Simulation summary

GeSeS (space group I41/acd) by HSE06 hybrid DFT → calculated direct gap Eg^dir 2.87 eV
TaFeAs (space group F4̄3m, No. 216) by r2SCAN meta-GGA → calculated direct gap Eg^dir 1.84 eV
GeSi₉ (space group Pbam, No. 55), no spin by HSE06 hybrid DFT → calculated direct gap Eg^dir 1.39 eV, volumetric mass density 2.62 g/cm3
Sr₂MgN₂ (space group I4/m, No. 87) by HSE06 hybrid DFT → calculated direct gap Eg^dir 0.17 eV
Ba₃UO₆ (space group R3̄, No. 148) by HSE06 hybrid DFT → calculated direct gap Eg^dir 4.24 eV
LuRhO₃ perovskite by HSE06 hybrid DFT → calculated direct gap Eg^dir 2.77 eV [measured: band gap = 2.2 eV (perovskite, approximate)]
chalcopyrite silver gallium diselenide by HSE06 hybrid DFT → calculated direct gap Eg^dir 1.44 eV [measured: band gap = 1.8 eV (powder, optical band gap)]
sodium bismuthate(V) (NaBiO₃) (space group R3c, No. 161) by r2SCANh → calculated direct gap Eg^dir 1.41 eV, volumetric mass density 7.19 g/cm3 [measured: NaBiO3 (R-3): density = 6.5 g/cm³ (given as relative density)]
Sr₅Bi₂O₂ (space group Ima2, No. 46) by HSE06 hybrid DFT → calculated direct gap Eg^dir 1.60 eV
Cs6Tl2ScTe4F23 (space group P2/m) by r2SCAN+rVV10 → calculated direct gap Eg^dir 1.53 eV
K3LuH6 (space group P21/c) by HSE06 hybrid DFT → calculated direct gap Eg^dir 4.24 eV, calculated SOC-corrected band gap 4.16 eV, volumetric mass density 2.55 g/cm3, energy above the convex hull of competing phases 70 meV per atom
Er₆MgGe₂S₁₄ (space group P3, No. 143) by HSE06 hybrid DFT (remark: 4f levels left out) → calculated direct gap Eg^dir 3.03 eV, calculated SOC-corrected band gap 3.00 eV
In₃AsSe₃ (space group Cm, No. 8) by HSEsol → calculated direct gap Eg^dir 0.87 eV, volumetric mass density 5.38 g/cm3, energy above the convex hull of competing phases 16 meV per atom
CaTh(AsO₄)(PO₄) (space group I4̄m2, No. 119) by HSE06 hybrid DFT → calculated direct gap Eg^dir 6.36 eV
CsCu₂NbS₄ (space group P222₁, No. 17) by HSE06 hybrid DFT → calculated direct gap Eg^dir 3.05 eV, calculated SOC-corrected band gap 2.84 eV
Al₄TaN₅ (space group P3m1, No. 156) by HSE06 hybrid DFT → calculated direct gap Eg^dir 0.82 eV, calculated SOC-corrected band gap 0.81 eV
Li₃Zn₂Be₂Al₃S₁₀ (space group I4̄2d, No. 122) by r2SCAN meta-GGA → calculated direct gap Eg^dir 3.80 eV
LiLaO(O₂) (space group P2₁/c, No. 14) by HSE06 hybrid DFT → calculated direct gap Eg^dir 4.86 eV, calculated SOC-corrected band gap 4.79 eV
radium chloride (RaCl₂) (space group Pnma, No. 62) by HSE06 hybrid DFT → calculated direct gap Eg^dir 6.39 eV
Li₇BiTe₂ (space group I4/mmm, No. 139) by HSE06 hybrid DFT → calculated direct gap Eg^dir 2.20 eV, calculated SOC-corrected band gap 1.25 eV
InNHF (space group P2₁, No. 4) by HSE06+D3 → calculated direct gap Eg^dir 2.48 eV, calculated SOC-corrected band gap 2.48 eV, energy above the convex hull of competing phases 47 meV per atom
Ru4TeSe7 (space group P21) by HSE06 hybrid DFT → calculated direct gap Eg^dir 1.17 eV, calculated SOC-corrected band gap 1.02 eV
TiFeCoAl (space group F-43m) by HSE06 hybrid DFT → calculated direct gap Eg^dir 1.45 eV
BiTiSbO₆ (space group P312, No. 149) by HSE06 hybrid DFT → calculated direct gap Eg^dir 3.09 eV